Calculated properties

TPSS gives In8GeSiO16 (No. 2) (at 6 GPa) (remark: doubtful) a harmonic mean of the directional hole effective masses of 5.031 m₀.
vdW-DF-cx predicts that InF (No. 221) has an average volume per atom of 17.7 Å3/atom.
DFT-PBEsol gives AgAlTe2 (No. 6) an average volume per atom of 26.9 Å3/atom. In the lab, AgAlTe2 (I-42d) shows a volume of 29.31 Å³/atom (diffraction).
PET-MAD-S 1.6 (machine-learned potential) predicts that CaGe3Se2S2 (No. 123) (remark: without LO-TO splitting) has a top zone-centre optical mode of 261 1/cm.
PBE+D3(BJ) gives Ta2Pt2SSe7 (No. 6) (+1.5% biaxial strain in the (001) plane) a density of states within about 0.4 eV of the Fermi energy of 0.362 states/eV per atom, a strain energy per atom of 4.147 meV per atom and an average in-plane normal stress (+ tensile, − compressive) of 2.192 GPa.
DFT (r2SCAN) predicts that A15 V3Si (Pm-3n) (at 12 GPa) (remark: doubtful) has a lowest optical phonon frequency at Γ (imaginary shown as negative) of 94.39 1/cm.
r²SCAN0 gives MnSbSe2I (No. 12) (spins ferromagnetic) a net magnetization of 1.00 μ_B/atom.
DFT (LDA) predicts that B20 MnSi (P213) has a net magnetization of 0.49 μ_B/atom. In experiments on MnSi (P213), the saturation moment per atom is 0.2 μB (below Curie temperature).
PW91 predicts that Ga2AlAs2Sb (Cm) (remark: doubtful: it includes the strain energy of another functional's geometry) has a formation energy from the elements of -0.32 eV atom⁻¹.
PBE+U gives PrVNbO6 (No. 5) a unit-cell parameter a of 11.14 Å, a length of lattice vector b of 8.850 Å, a c-axis lattice parameter of 5.320 Å and an angle β between the conventional lattice vectors a and c of 115.0 deg.
PET-OMAD-S (machine-learned potential) predicts that MoPt2-type VNi2 (-1% uniaxial strain along [100]) has a strain energy per atom of 0.785 meV per atom and a longitudinal stress in uniaxial tension (+) or compression (−) of -2.406 GPa.
DFT-PBEsol gives rosiaite-type CaSb2O6 an ε(0) of 9.5.
DFT (r2SCAN) gives Cd2HgF6 (No. 164) (+1.5% biaxial strain in the (0001) plane) a strain perpendicular to the (0001) plane of -1.976 %.
DFT-PBE predicts that CoNi5Al6 (No. 10) has a density of states within about 0.4 eV of the Fermi energy of 0.500 states/eV per atom, a degree of spin polarisation around EF of -1.87 % and a maximum spin magnetic moment on a single atom of 0.344 Bohr magnetons.
DFT (r2SCAN) gives β-NaS (at 2 GPa) a CBM effective mass of 0.54 m₀.
DFT-PBE gives NbN (Fm-3m) (at 4 GPa) a density of states within about 0.2 eV of the Fermi energy of 0.454 states/eV per atom and a mean Fermi velocity ⟨vF⟩ of 8.510 10⁵ m/s.